Calculated properties

At the PBEsol level, In2GaNAs2 [P3m1] shows a DOS within ~0.2 eV of E_F of 0.109 states/eV per atom, an isotropic shear modulus μ (Hill approximation) of 30.72 GPa, a Young's modulus E in the Hill approximation of 80.85 GPa, an elastic stiffness constant C11 of 116.2 GPa, an elastic stiffness constant C12 of 48.98 GPa and an elastic stiffness constant C13 of 45.08 GPa. According to r²SCAN, fcc Ag has a DOS within ~0.2 eV of E_F of 0.262 states/eV per atom and a Fermi velocity averaged over the Fermi surface of 14.64 10⁵ m/s. At the optB88-vdW level, CoPtSi2 [Pmc21] ((001) biaxial strain, ε = +1.5%) shows a DOS within ~0.2 eV of E_F of 0.201 states/eV per atom. According to PBEsol, ZrTiSi2 [Pmc21] (-1% uniaxial strain along [001]) has a DOS within ~0.2 eV of E_F of 0.291 states/eV per atom, a strain-induced change in total energy of 0.879 meV per atom and a stress along the uniaxial loading direction (positive for tension) of -1.775 GPa. According to PBEsol, Ni3PdGe4 [Pm] (applied [001]–[010] shear of +1.5%) has a DOS within ~0.2 eV of E_F of 0.321 states/eV per atom, a strain-induced change in total energy of 0.712 meV per atom and a shear stress τ of 1.096 GPa. According to r²SCAN, Fe3Co2Ni [P4/mmm] ((001) biaxial strain, ε = -1.2%) has a DOS within ~0.2 eV of E_F of 0.824 states/eV per atom, a spin polarization P close to the Fermi level of -66.45 % and a maximum spin magnetic moment on a single atom of 3.012 μB. According to LDA, ordered Sn0.5Ge0.5 [P63mc] (under uniaxial strain of +2.4% in the [0001] direction) has a DOS within ~0.2 eV of E_F of 0.043 states/eV per atom, a strain-induced change in total energy of 5.650 meV per atom and a stress along the uniaxial loading direction (positive for tension) of 2.682 GPa. According to optB88-vdW, MoReS3Se [P3m1] ((0001) biaxial strain, ε = -0.5%) has a DOS within ~0.2 eV of E_F of 0.391 states/eV per atom. According to PBEsol, ordered CrP0.5As0.5 [P-6m2] has a DOS within ~0.2 eV of E_F of 0.674 states/eV per atom, a spin polarization P close to the Fermi level of 24.78 % and a maximum spin magnetic moment on a single atom of 2.079 μB. Measurements on TiSe2 (P-3m1) at ambient pressure find a plasma energy of 0.992 eV (single crystal, in the basal plane, 300 K, Drude-Lorentz fit to infrared reflectance). According to PBE+D3(BJ), 1T-TiSe2 [P-3m1] (P = 1.5 GPa) has a DOS within ~0.2 eV of E_F of 0.315 states/eV per atom, a Fermi velocity averaged over the Fermi surface of 4.422 10⁵ m/s, an isotropically averaged Drude plasma energy of 3.039 eV, an intraband plasma energy for polarisation parallel to the basal plane of 3.330 eV, an intraband plasma frequency ω_p (E ∥ c) of 2.349 eV and an orientation-averaged ρλ product of 27.28 10⁻¹⁶ Ω m². At the r2SCAN+rVV10 level, ReVS2Se2 [P3m1] (P = 1.5 GPa) shows a DOS within ~0.2 eV of E_F of 0.868 states/eV per atom. At the r²SCAN level, Al3Fe [Pm-3m] ((110) biaxial strain, ε = -3.6%) (remark: doubtful) shows a DOS within ~0.2 eV of E_F of 0.658 states/eV per atom and a Fermi velocity averaged over the Fermi surface of 3.922 10⁵ m/s. According to PBE, ZrVC2 [R-3m] (on the lattice of TiVC2) has a DOS within ~0.2 eV of E_F of 0.376 states/eV per atom and a Fermi velocity averaged over the Fermi surface of 4.513 10⁵ m/s. According to r2SCAN+D3(BJ), NbWS4 [Cm] (under uniaxial strain of -1.5% in the [010] direction) has a DOS within ~0.2 eV of E_F of 0.423 states/eV per atom, a strain-induced change in total energy of 2.921 meV per atom and a stress along the uniaxial loading direction (positive for tension) of -3.298 GPa. According to r2SCAN+rVV10, AgIn4 [I4/mmm] (in the unit cell of CuIn4) has a DOS within ~0.2 eV of E_F of 0.395 states/eV per atom. According to WC, BaPtBi [P-6m2] (P = 2 GPa) has a DOS within ~0.2 eV of E_F of 0.645 states/eV per atom and a Fermi velocity averaged over the Fermi surface of 4.228 10⁵ m/s.